DFT results

Within rev-vdW-DF2, eskolaite (chromia) is found to have an elastic constant C33 of 334 GPa, an elastic constant C44 of 146 GPa and an elastic constant C66 of 87.4 GPa. When Cr2O3 (R-3c) is measured, the C33 is 362 GPa (eskolaite, 298 K) and the C44 is 159 GPa (eskolaite, 298 K).
Within vdW-DF-cx, WCl6 (tungsten hexachloride) in R-3 is found to have a calculated band gap of 1.65 eV.
Ba2BiFeS5 in Pnma was studied in DFT-r2SCAN, where its spin moment of Fe equals 3.48 μB. In the lab, it shows an ordered moment of 3.78 μB (for Fe, at a low temperature, by neutron diffraction, on a powder).
AgBiP2Se6 in R-3 was studied in DFT-PBEsol, where its calculated band gap equals 1.14 eV. As measured, it has a band gap of 1.6 eV (an indirect gap, at 20 K, by optical transmission, on a thin flake).
Within revPBE, α-PdTi is found to have an energy of formation of -0.53 eV/atom.
Within DFT-HSE06, ZnBr2 (zinc bromide) in I41/acd (remark: it relaxed far from the starting structure) is found to have a lattice constant a of 12.547 Å and a lattice constant c of 21.378 Å. Experiment gives it a = 11.389, c = 21.773 Å (diffraction).
BaF4Fe in Cmc21 was studied in PBE+U, where its electronic permittivity equals 2.49.
hcp osmium was studied in rev-vdW-DF2, where its longitudinal speed of sound equals 5.87 km/s, its transverse speed of sound equals 3.46 km/s and its Debye temperature equals 472 K. In the lab, it shows a longitudinal speed of sound of 5750 m/s (polycrystal, 293 K), a transverse speed of sound of 3340 m/s (hcp) and a Debye temperature of 500 K (0 K).